| formula | space group | case | method | remark | atomic volume [Å3/atom] | measured |
|---|---|---|---|---|---|---|
| WZr₂TaSi₄ | Pmmm | - | GGA-PBEsol | - | 16 | - |
| tetradymite-type Sb₂SeTe₂ | - | +1.6% biaxial strain in the (0001) plane | vdW-DF-C09 | - | 31 | unstrained Sb2SeTe2 (R-3m): volume = 30.32 Å³/atom (302 K, diffraction) |
| KNaTa2S6 | P4/mmm | - | RPBE | - | 23 | - |
| BaCuB₂O₅ | C2 | +4.5% biaxial strain in the (001) plane | GGA-PBE | - | 14 | unstrained BaCuB2O5 (C2): volume = 13.04 Å³/atom (diffraction) |
| rocksalt NbC | - | +2.4% biaxial strain in the (001) plane | PET-MAD-S 1.6 (machine-learned potential) | - | 12 | unstrained NbC (Fm-3m): volume = 11.16 Å³/atom (diffraction) |
| SiC | P3m1 | - | MACE-MPA-0 (machine-learned potential) | doubtful: it relaxed to a cell whose proportions differ from the given one's by over 8% | 11 | SiC (R3m): volume = 10.35 Å³/atom (diffraction) |
| CoCu3Al8 | C2 | +1% biaxial strain in the (001) plane | EAM (force field) | - | 16 | - |
| GaAlBAs₃ | P3m1 | - | PET-MAD-S 1.6 (machine-learned potential) | - | 20 | - |